Computed values

Crystal & Symmetry & System & Theory & Remark & Result & experimental value \\
\hline
Ge2SnSiO8 & Pmmm & +2% uniaxial strain along [001] & HSE12 & - & theoretical smallest direct gap 3.953 eV & - \\
La2Zr2Se7 & Fd-3m & - & M05 & - & theoretical smallest direct gap 2.555 eV & - \\
BaMgAg$_2$P$_2$O$_8$ & P$\bar{3}$, No. 147 & - & HSE06 & - & theoretical smallest direct gap 5.030 eV & - \\
CuCNS & P63mc & -2.4% uniaxial strain along [1-100] & PBEsol & - & theoretical smallest direct gap 2.308 eV & CuCNS (rhombohedral beta-CuCNS, R3m): smallest direct gap = 3.84 eV (film, UV-vis absorption) \\
TeSeO$_4$ & Ima2, No. 46 & (100) plane strained biaxially by -1.5% & HSE06 & - & theoretical smallest direct gap 4.185 eV & - \\
ordered Mg$_{0.75}$Zn$_{0.25}$O & R$\bar{3}$m, No. 166 & - & HSE06 & - & theoretical smallest direct gap 5.133 eV & - \\
BeZnSeTe & Pmm2 & -2% biaxial strain in the (010) plane & GW (G0W0 from HSE06) & - & theoretical smallest direct gap 2.526 eV & - \\
MgIn$_2$HfO$_6$ & R$\bar{3}$, No. 148 & with the lattice vectors of MgLa$_2$HfO$_6$ & r²SCAN0 & - & theoretical smallest direct gap 4.503 eV & - \\
AgAlGeO$_4$ & I$\bar{4}$, No. 82 & (001) plane strained biaxially by +2.4% & HSE06 & - & theoretical smallest direct gap 2.591 eV & - \\
C3H9ClSi & P21/m & +3% biaxial strain in the (100) plane & HSE06+D3 & - & theoretical smallest direct gap 7.165 eV; energy relative to the unstrained cell 0.441 meV/atom; mean in-plane stress, positive in tension 0.414 GPa & - \\
Rb$_4$SiO$_4$ & P$\bar{1}$, No. 2 & uniaxial ε_[100] = -3%, ε$_⊥$ = 0 & HSE06@PBE & - & theoretical smallest direct gap 4.553 eV & - \\
In$_2$GeTe & I$\bar{4}$2d, No. 122 & - & HSE06 & - & theoretical smallest direct gap 0.413 eV & - \\
Be4Mg2SeTe5 & Cm & at 2 GPa & HSE06 & - & theoretical smallest direct gap 2.927 eV & - \\
lonsdaleite (C) & - & - & LDA & - & theoretical smallest direct gap 4.972 eV & C (diamond, Fd-3m): smallest direct gap = 7.3 eV \\
PdS$_2$Br$_6$ & P$\bar{1}$, No. 2 & 8 GPa & r²SCAN+rVV10 & - & theoretical smallest direct gap 0.866 eV & - \\
SrBi$_2$O$_6$ & P$\bar{3}$1m, No. 162 & 2.5 GPa & DD-RSH-CAM & - & theoretical smallest direct gap 4.245 eV & - \\
KLaHf$_2$O$_6$ & P4/mmm, No. 123 & - & HSE06 & - & theoretical smallest direct gap 5.244 eV & - \\
YGaAl2N4 & C2/m & - & DD-PBE0 & - & theoretical smallest direct gap 2.972 eV & - \\
Sn$_3$HfSSe$_7$ & Cm, No. 8 & +1% [010] uniaxial strain & HISS & - & theoretical smallest direct gap 1.196 eV & - \\
Sr2ScIn3O8 & R-3m & on the lattice of Sr2In3GaO8 & r2SCAN & - & theoretical smallest direct gap 2.785 eV & - \\
As$_2$SnTeSe$_4$ & P1, No. 1 & - & PBEsol & - & theoretical smallest direct gap 0.940 eV & - \\
BeMg$_2$SeTe$_2$ & Imm2, No. 44 & (010) plane strained biaxially by -2.4% & PBEsol & - & theoretical smallest direct gap 1.288 eV & - \\
PbGe$_3$Te$_4$ & Pm, No. 6 & - & HSE06 & doubtful: the cells may differ in a second way, such as a distortion that only some of them made, so their differences needn't come from the stated change & theoretical smallest direct gap 1.095 eV; median energy of the optical transitions 2.519 eV & - \\
LiPbBr$_3$ & Pm$\bar{3}$m, No. 221 & - & HSE06 & - & theoretical smallest direct gap 2.230 eV; hole mass (harmonic mean over directions) 0.157 m_e; shear modulus (Hill average) 6.45 GPa; Young's modulus (Hill average) 17.44 GPa; elastic constant C11 47.28 GPa; elastic constant C12 5.74 GPa & - \\